Formula; Space group; Case; Theory; Remark; Result; experimental value
Rb2VBr5; I4mm; -2.4% uniaxial strain along [001], other dimensions held; DFT-r2SCAN; doubtful: the average over energy may be far from the value at the Fermi level itself, and can even change the other way; N(E) within ~0.2 eV of E_F 0.696 states/eV per atom; -
RbZnAuTe2; Cmme; +2.4% biaxial strain in the (010) plane, other dimensions held; DFT-PBEsol; -; "E_strain 4.598 meV per atom; mean biaxial stress (tension positive) 0.959 GPa"; -
orthorhombic CuCoRu₂W₄; Amm2; ε_[001] = +1%, uniaxial; DFT-PBEsol; -; "N(E) within ~0.2 eV of E_F 0.726 states/eV per atom; σ (uniaxial, tension positive) 2.801 GPa"; -
tetragonal RuCaSr₂O₆; I4/m; -; DFT-r2SCAN; -; E_f -2.4 eV atom⁻¹; -
hexagonal tin ditelluride; P6̄m2; -; rev-vdW-DF2; -; volume 31 Å³ per atom; -
tetragonal Ir₇Mn; I4/mmm; -; SevenNet-l3i5 (machine-learned potential); -; Debye temperature derived from elastic moduli 356.0 K; -
monoclinic CMn₂; C2/m; parallel spin configuration; DFT-PBEsol; -; "cell length a 4.792 Å; b 2.769 Å; c-axis lattice parameter 4.282 Å; mass per unit volume 7.124 g/cm^3; average nearest-neighbor distance 1.930 Å"; -
tetragonal Ni₄Pd₃Pt; I4/mmm; -; EAM (force field); -; bulk modulus 170 GPa; -
trigonal SnZrS₂Se₂; P3m1; (0001) biaxial strain, ε = -2.4%; HSE06@PBE; -; computed bandgap energy 1.1 eV; -
orthorhombic CBrN; Pmmn; (010) biaxial strain, ε = -0.8%; r²SCAN+D3(BJ); -; volume 22 Å³ per atom; -
rhombohedral TiMgCl₆; R3̄; -; DFT-PBEsol; -; bulk modulus 26 GPa; -
trigonal Lu₄AgLi₃Te₈; P3̄m1; -; PET-OMat-S (machine-learned potential); -; volume 28 Å³ per atom; -
rhombohedral SnNiIrZr; R3m; ε_[112̄0] = +2.4%, uniaxial; DFT-PBEsol; -; "cell length a 4.491 Å; c-axis lattice parameter 11.02 Å; mass per unit volume 11.70 g/cm^3; average nearest-neighbor distance 2.726 Å; first-shell Zr bond distance (max.) 3.247 Å; average transverse strain -1.025 %"; -
tetragonal W₂PbSrSe₈; I4̄; -; DFT-PBEsol; -; volume 28 Å³ per atom; -
hexagonal Ni₃Co; P6̄m2; -; r²SCAN+rVV10; -; "N(E) within ~0.2 eV of E_F 1.141 states/eV per atom; mean Fermi velocity ⟨v_F⟩ 3.070 10⁵ m/s; spin polarization near E_F -75.88 %; max. atomic spin moment m_s 1.988 Bohr magnetons"; Ni3Co (alloy, Fm-3m): ordered moment = 1.9 μB (for Co, neutron diffuse scattering)
tetragonal SbB₄N₅; I4̄; -; rVV10; -; hole eff. mass (directional harmonic avg.) 1.313 m₀; -
monoclinic Sr₂CdPBi; P2₁/m; -; DFT-PBEsol; -; "arithmetic mean of the Voigt and Reuss shear moduli 16.32 GPa; Hill Young's modulus E_H 41.00 GPa; ν_H 0.256; longitudinal sound velocity v_l (polycrystalline) 3.007 km/s; shear sound speed (polycrystalline) 1.721 km/s; Debye temperature derived from elastic moduli 179.7 K"; -
tetragonal Co₈WTiTa₂; P4̄m2; -; DFT-r2SCAN; -; volume 13 Å³ per atom; -
trigonal ordered Cs₀.₅Na₀.₅CdSb; P3̄m1; -; DFT-PBEsol; -; E_f -0.4 eV atom⁻¹; -
cubic nickel disilicide; Fm3̄m; (001) biaxial strain, ε = +0.75%; DFT-PBEsol; -; volume 13 Å³ per atom; unstrained NiSi2 (Fm-3m): volume = 13.17 Å³/atom (diffraction)
TlFeF6; R-3; -; MS0; -; max. atomic spin moment m_s 4.283 Bohr magnetons; -
orthorhombic Zr₂HfN; Cmc2₁; -4.5% (010) biaxial strain, out-of-plane dimension fixed; DFT-r2SCAN; -; "N(E) within ~0.2 eV of E_F 0.608 states/eV per atom; E_strain 83.26 meV per atom; mean biaxial stress (tension positive) -17.99 GPa"; -
monoclinic PtIr₆; C2/m; -; DFT-PBEsol; -; volume 14 Å³ per atom; -
tetragonal V₃TaCs₄N₈; P4̄m2; keeping the Cs₄TaNb₃N₈ lattice; DFT-PBEsol; doubtful; hole eff. mass (directional harmonic avg.) 0.311 m₀; -
rhombohedral NaSr₂O₂I; R3̄m; keeping the Sr₂AgO₂I lattice; GW (G0W0 from r²SCAN); -; computed E_g^dir 3.496 eV; -
Lu2RhCuGe4; Amm2; -; DFT-r2SCAN; -; volume 18 Å³ per atom; -
Cu3Au-type SnPt₃; -; ε_[111] = -2%, uniaxial; HSE12s; -; volume 16 Å³ per atom; unstrained SnPt3 (Pm-3m): volume = 16.00 Å³/atom (diffraction)
monoclinic silicon tetrahydride; C2/c; at 4 GPa; r²SCAN0; -; "photon energy at which the absorption coefficient reaches 10 μm⁻¹ 8.500 eV; extinction coefficient at 589 nm 0.000; extinction coefficient at 193 nm 0.000"; -
rhombohedral GaCo₂PtSc₄; R3̄m; -; r²SCAN+rVV10; -; magnetic moment per atom 0.2 μB/atom; -
tetragonal PdV₇; I4/mmm; -; DFT-PBEsol; -; volume 13 Å³ per atom; -
orthorhombic PtMo₃B₄; Pmmm; ε_[100] = +1.5%, uniaxial; optB88-vdW; -; "R at 589 nm 61.85 %; refractive index at a wavelength of 589 nm 3.269; extinction coefficient at 589 nm 4.007; refractive index at a wavelength of 193 nm 1.936; extinction coefficient at 193 nm 2.304"; -
hexagonal Ge2Bi2Te5; P-3m1; -2.4% biaxial strain in the (0001) plane, other dimensions held; DFT-PBEsol; -; hole eff. mass (directional harmonic avg.) 0.083 m₀; -